GGA-PBEsol run on TaNb3C4 [C2/m, no. 12], on the lattice of TaNb3N4 finished: computed energy band gap = 0.00 eV
PBE0+SOC run on NiAs-type barium oxide [P6_3/mmc, no. 194], -1% biaxial strain in the (0001) plane finished: computed energy band gap = 4.54 eV [experiment: unstrained BaO (rocksalt, Fm-3m): band gap = 4.0 eV]
PBE+U run on SnSi3O8 [Cmmm, no. 65] finished: computed energy band gap = 3.42 eV
GGA-PBEsol run on yttrium orthoaluminate [R-3c, no. 167] finished: computed energy band gap = 5.00 eV
r²SCAN run on LaBiCr2O6 [R3, no. 146], at 5 GPa finished: computed energy band gap = 1.95 eV
GW (G₀W₀@PBE) run on Al2PAs [R3m], at 8 GPa finished: computed energy band gap = 1.94 eV
GGA-PBEsol run on ZrVN2 [P-3m1], -4.5% biaxial strain in the (0001) plane, other dimensions held finished: computed energy band gap = 0.00 eV
PBE+D3(BJ) run on CaZn2 [P6/mmm, no. 191], +2% biaxial strain in the (0001) plane finished: computed energy band gap = 0.00 eV
PBE0 run on WS2 [P63/mmc], +3% uniaxial strain along [11-20], other dimensions held finished: computed energy band gap = 2.15 eV [experiment: unstrained WS2 (P63/mmc): band gap = 1.4 eV (indirect, bulk)]
LDA run on Fe2PtNi9 [P4/mmm], +1% uniaxial strain along [100] finished: computed energy band gap = 0.00 eV
PBE0@PBE run on rocksalt strontium selenide finished: computed energy band gap = 3.78 eV [experiment: band gap = 3.81 eV (NaCl type, single crystal, 2 K, indirect, X conduction band to Γ valence band)]
LDA+U run on NaAuClI [Pmm2] finished: computed energy band gap = 0.78 eV
GGA-PBEsol run on Mn3CuZn4 [Cmmm, no. 65], +1.2% shear strain between [010] and [001] finished: computed energy band gap = 0.00 eV
PBE0@PBE run on Rb2GeSe3 [C2/m, no. 12], -0.8% uniaxial strain along [001] finished: computed energy band gap = 3.12 eV
HSE run on GeSiO4 [Cmmm], +1.5% uniaxial strain along [100] finished: computed energy band gap = 4.29 eV
MS2 run on LaRh3B2 [P6/mmm, no. 191] finished: computed energy band gap = 0.00 eV [experiment: band gap = 0 eV (a metal, no gap)]
LDA run on Nb2CoInS2 [Pm, no. 6] finished: computed energy band gap = 0.00 eV
r2SCAN+D3(BJ)-ATM run on SnSi5C6 [P3m1, no. 156], -3% uniaxial strain along [0001] finished: computed energy band gap = 1.10 eV
PBE+D3 run on Sb2SSeTe [R3m, no. 160], +0.75% biaxial strain in the (0001) plane finished: computed energy band gap = 0.39 eV
rSCAN run on Na3As-type rubidium antimonide, -2.4% biaxial strain in the (0001) plane finished: computed energy band gap = 0.38 eV [experiment: unstrained Rb3Sb (β, cubic): band gap = 1.0 eV]
AM05 run on Li2SrTa2S7 [I4/mmm, no. 139], at 8 GPa finished: computed energy band gap = 0.00 eV
GGA-PBEsol run on Mg3CdF8 [Pmmm] finished: computed energy band gap = 4.78 eV
HSE run on HfZrTiSiO8 [P2, no. 3], +2% biaxial strain in the (100) plane finished: computed energy band gap = 4.22 eV
LDA run on Ti2ZrCN2 [I4/mmm, no. 139], -4.5% biaxial strain in the (110) plane finished: computed energy band gap = 0.00 eV
r2SCAN+rVV10 run on LaIr3Si2 [P6/mmm, no. 191] finished: computed energy band gap = 0.00 eV
vdW-DF run on CoCu [P-6m2], +0.8% biaxial strain in the (10-10) plane finished: computed energy band gap = 0.00 eV
B3LYP run on InGaAl2N4 [P3m1, no. 156] finished: computed energy band gap = 2.63 eV
SCAN run on Fe4GeSi3 [R3, no. 146], +1% biaxial strain in the (0001) plane finished: computed energy band gap = 0.37 eV
GW (G₀W₀@PBE) run on cooperite (platinum(II) sulfide), +2% biaxial strain in the (001) plane, other dimensions held finished: computed energy band gap = 1.15 eV [experiment: PtS (tetragonal, B17, P42/mmc): band gap = 0.64 eV (polycrystal, thermal gap, p-type)]
GGA-PBEsol run on MnFe2Co2 [Fmmm, no. 69], +1.5% biaxial strain in the (001) plane finished: computed energy band gap = 0.00 eV
LDA run on calcium nitride bromide [R-3m, no. 166] finished: computed energy band gap = 2.37 eV
LDA run on Mo7CrN8 [Cm], -1.5% biaxial strain in the (001) plane finished: computed energy band gap = 0.00 eV